DFT results

PBEsol run on Sr2SeO (P4/mmm) finished: Debye temperature derived from elastic moduli = 325.3 K
PBEsol run on 6H-SiC, initial space group P63mc, form 2 finished: ΔEf = -0.27 eV atom⁻¹; vs measured: formation enthalpy = -65.2 kJ/mol (6H, 298 K)
PET-OMat-S (machine-learned potential) run on NbTa₂C₃ (#164) finished: isotropic shear modulus μ (Hill approximation) = 174.0 GPa, Hill-averaged Young's modulus = 438.4 GPa, elastic stiffness constant C11 = 523.7 GPa, elastic stiffness constant C12 = 176.5 GPa, elastic stiffness constant C13 = 213.1 GPa, elastic stiffness constant C33 = 486.7 GPa
LDA run on NaCl-type LaP finished: volume = 26.2 Å3/atom; vs measured: volume = 27.34 Å³/atom (diffraction)
PET-OMAD-S (machine-learned potential) run on Ca6AsP2I3 (C2/m) finished: B0 = 32 GPa
PBEsol run on beta-cristobalite SiO₂ (#122) (remark: doubtful) finished: direction-averaged lattice contribution to the thermal conductivity at room temperature = 12.31 W/m-K, κL perpendicular to c at room temperature = 12.83 W/m-K, lattice thermal conductivity κL along c at room temperature = 11.26 W/m-K, mean phonon thermal conductivity κph at room temperature, excluding phonon-isotope scattering = 12.33 W/m-K; vs measured: SiO2 (P3221): thermal conductivity = 6.21 W/(m K) (in the basal plane, 300 K, TPRC recommended value from measurements); SiO2 (amorphous, fused quartz glass): thermal conductivity = 1.4 W/(m K); SiO2 (quartz, P3121): thermal conductivity = 11.4 W/(m K) (single crystal, along c, 273 K)
SevenNet-0 (machine-learned potential) run on KO3Br (R3m) finished: volume = 18.5 Å3/atom; vs measured: volume = 16.95 Å³/atom (diffraction)
PET-OMat-S+D3(BJ) (machine-learned potential) run on zinc-blende InP (#216), -1.5% biaxial strain parallel to (001) finished: total energy per atom referenced to zero strain = 3.097 meV per atom, ⟨σ∥⟩ (tension positive) = -1.306 GPa
PBEsol run on RuNiAl₂ (#123) finished: theoretical E_gap = 0.00 eV
HSE06 run on ordered InSb₀.₅P₀.₅ (#115) (remark: doubtful: it includes the strain energy of another functional's geometry) finished: excess enthalpy over a mechanical mixture of F4̄3m InP and F4̄3m InSb = 52.60 meV per atom
optB88-vdW run on ordered Ga₀.₅Al₀.₅N (#156), -2.4% biaxial strain parallel to (0001) finished: me* = 0.24 m_e
GW (G₀W₀@PBEsol) run on cubic BAs (F-43m), at 2.5 GPa finished: theoretical E_gap = 1.74 eV; vs measured: BAs (cubic (zinc blende), F-43m) at ambient pressure: band gap = 1.82 eV (single crystal, 300 K, UV-visible absorption)
revPBE run on MgZn2S3 (I-4m2), on the lattice of CdZn2S3 finished: me* = 0.21 m_e
PBEsol run on rutile GeO₂ finished: Debye temperature derived from elastic moduli = 723.7 K; vs measured: Debye temperature = 773.3 K (rutile, 293 K, from elastic constants, Hill average of single-crystal elastic constants, ultrasonic pulse)
PBE run on HfV3N4 (P4/mmm) finished: ΔEf = -1.12 eV atom⁻¹
PBE run on In (I4/mmm), +1% biaxial strain in the (110) plane (remark: doubtful) finished: total energy per atom referenced to zero strain = 1.178 meV per atom
PBEsol run on alpha-NiS finished: volume = 12.8 Å3/atom; vs measured: volume = 13.60 Å³/atom (diffraction)
GLLB-SC run on BeZn₂S₃ (#156), +3% biaxial strain parallel to (101̄0) finished: me* = 0.24 m_e
MACE-MPA-0 (machine-learned potential) run on AlB2-type NbB2 (P6/mmm), +0.5% uniaxial strain along [0001] finished: volume = 9.6 Å3/atom
r²SCAN run on B2 CoAl (Pm-3m), -0.5% biaxial strain in the (001) plane finished: density of states within about 0.2 eV of the Fermi energy = 0.343 states/eV per atom, average Fermi velocity = 2.966 10⁵ m/s, orientationally averaged unscreened plasma frequency = 3.806 eV, Drude ħω_p (ab-plane component) = 3.782 eV, Drude ħω_p (c-axis component) = 3.853 eV, direction-averaged ρλ = 19.77 10⁻¹⁶ Ω m²
PET-OMat-S (machine-learned potential) run on TiSi3C4 (P-4m2) finished: lowest optical-branch frequency at the BZ center (negative for an imaginary mode) = 169.0 cm⁻¹
PBE run on PtRuAgAl (#119), at the lattice parameters of TiRuAgAl finished: theoretical E_gap = 0.00 eV
PBEsol run on B4 MgSe finished: elastic stiffness constant C33 = 68.28 GPa, elastic stiffness constant C44 = 13.76 GPa, Voigt-Reuss-Hill Poisson ratio ν_VRH = 0.363, polycrystalline longitudinal sound velocity = 4.531 km/s, speed of sound (shear waves, polycrystal) = 2.103 km/s, Debye temperature derived from elastic moduli = 237.6 K
LDA run on zinc-blende InSb (F-43m) finished: volume = 33.3 Å3/atom; vs measured: volume = 33.98 Å³/atom (diffraction)